At the HSE06 hybrid DFT level, zircon scandium vanadate shows a V/N of 11.7 Å3/atom. Experimentally, ScVO4 (I41/amd) has a volume of 11.72 Å³/atom (diffraction).
At the PET-OMAD-S (machine-learned potential) level, MgAlGaSe4 (space group P2) (2 + 2 superlattice) shows a V/N of 24.8 Å3/atom.
According to DFT (PBEsol), NiPt<sub>3</sub>Fe<sub>2</sub> (space group P4/mmm) has a V/N of 13.2 Å3/atom.
At the optB88-vdW level, PdTeSe (space group P3m1) (m/n superlattice, m = 1, n = 1) shows a V/N of 23.6 Å3/atom.
According to r2SCAN meta-GGA, Ni<sub>3</sub>Cu<sub>3</sub>C<sub>2</sub> (space group R32) (m/n superlattice, m = 1, n = 1) has a V/N of 10.2 Å3/atom.
At the DFT (PBEsol) level, A15 PdV<sub>3</sub> shows a V/N of 13.4 Å3/atom. Measurements on PdV3 (Pm-3n) find a volume of 14.07 Å³/atom (diffraction).
According to HSE06 hybrid DFT, NiPdB (space group P4/mbm) (1 + 1 superlattice) has a V/N of 10.2 Å3/atom.
According to r2SCAN meta-GGA, dizirconium silicide (Zr<sub>2</sub>Si) (space group I4/mcm) has a V/N of 19.4 Å3/atom. In the lab, it shows a volume of 19.29 Å³/atom (diffraction).
According to BEEF-vdW, AuAgTi<sub>6</sub> (space group Pm-3) (m/n superlattice, m = 1, n = 1) has a V/N of 16.9 Å3/atom.
According to r2SCAN meta-GGA, Ti<sub>2</sub>SeS (space group P-3m1) (m/n superlattice, m = 4, n = 4) has a V/N of 16.0 Å3/atom.
At the DFT (PBEsol) level, NiPtGe (space group P4/nmm) shows a V/N of 13.4 Å3/atom.
According to vdW-DF-cx, Cd<sub>3</sub>Nb (space group Pm-3m) has a V/N of 19.0 Å3/atom. Experiment gives Cd3Nb (Pm-3m) a volume of 18.72 Å³/atom (diffraction).
At the r2SCAN meta-GGA level, Ga2AsP (space group Pca21) (2 + 2 superlattice) shows a V/N of 21.4 Å3/atom.
According to r2SCAN+rVV10, SnGeS2 (space group Pmc21) (3 + 3 superlattice) has a V/N of 23.0 Å3/atom.
According to DFT (PBEsol), Pd2NiPtSi2 (space group Pmm2) (3 + 3 superlattice) has a V/N of 13.6 Å3/atom.
According to DFT (PBEsol), CuAl2-type Ta2Ni (space group I4/mcm) has a V/N of 15.2 Å3/atom. As measured, Ta2Ni (I4/mcm) has a volume of 15.55 Å³/atom (diffraction).
At the r2SCAN meta-GGA level, ZnTiHfN (space group P2/m) (m/n superlattice, m = 1, n = 1) shows a V/N of 14.3 Å3/atom.
At the BEEF-vdW level, HoGa2 (space group Fd-3m) (remark: doubtful: the cell isn't fully relaxed) shows a V/N of 20.6 Å3/atom. In experiments on HoGa2 (P6/mmm), the volume is 20.51 Å³/atom (diffraction).
At the PET-OMAD-S (machine-learned potential) level, La<sub>2</sub>MgCN (space group Cmme) (m/n superlattice, m = 2, n = 2) shows a V/N of 20.2 Å3/atom.
According to SevenNet-0 (machine-learned potential), In<sub>2</sub>Zn<sub>2</sub>As<sub>2</sub>SeS (space group Pm) (m/n superlattice, m = 1, n = 1) has a V/N of 26.1 Å3/atom.
According to PET-OMAD-S (machine-learned potential), CsMg$_2$RbSb$_2$ (space group #99) has a V/N of 34.2 Å3/atom.
According to r2SCAN meta-GGA, Hf4InGaC2 (space group P-3m1) (3 + 3 superlattice) has a V/N of 16.8 Å3/atom.
At the r2SCAN meta-GGA level, PtRhFe (space group I4mm) (remark: not the ground state; doubtful) shows a V/N of 14.1 Å3/atom.
According to rev-vdW-DF2, orthorhombic germanium monosulfide (space group Pnma) has a V/N of 20.8 Å3/atom. In experiments on GeS (Pnma), the volume is 20.54 Å³/atom (diffraction).